crystal, symmetry, case, measured, functional, remark, electron effective mass [m_0]
chalcopyrite MgSiP2, -, "+3% equibiaxial strain in (001), other strain components zero", -, PBE+D3, -, 0.37
ZnO (zinc oxide), -, uniaxial strain ε = +2% along [1-100], unstrained ZnO (P63mc): electron mass = 0.24 mₑ, PW91, -, 0.16
GeSi2O6, C2, -2% isotropic strain within the (001) plane, -, PBE, -, 0.54
ordered W0.25Mo0.75Se2, Pmm2, -0.75% isotropic strain within the (010) plane, -, optB88-vdW, doubtful, 0.86
BaPbTi2O6 (barium lead titanium oxide), Amm2, uniaxial strain ε = -1.6% along [001], -, PBEsol, -, 0.71
TiSiC2, P3m1, -, -, PBE, doubtful, 0.68
GeSi2, P-3m1, "+2% equibiaxial strain in (0001), other strain components zero", -, LDA, -, 0.27
Sr2CaF6 (strontium calcium fluoride), Immm, under 15 GPa pressure, -, PBE+D4, -, 0.54
Sn2GeSiO8, I-4, -, -, PBEsol, -, 0.21
Ba3Ti2O7 (barium titanium oxide), Fmm2, +2% isotropic strain within the (001) plane, -, r2SCAN+rVV10, -, 1.04
ZnSnO3, R32, -, -, vdW-DF-cx, -, 0.19
Se5Te, C2, +3% biaxial strain in the (010) plane, -, r2SCAN+D3(BJ), -, 0.09
ordered ZnS0.8Se0.2, Imm2, -, -, PBEsol, -, 0.15
NaAg2AsS4, I-42m, -, -, LDA, -, 0.18
In8TeSeS6, Cm, -, -, r2SCAN, -, 0.45
CuGaCl4 (copper gallium chloride), C2/m, -, -, PBE+D3(BJ), -, 0.63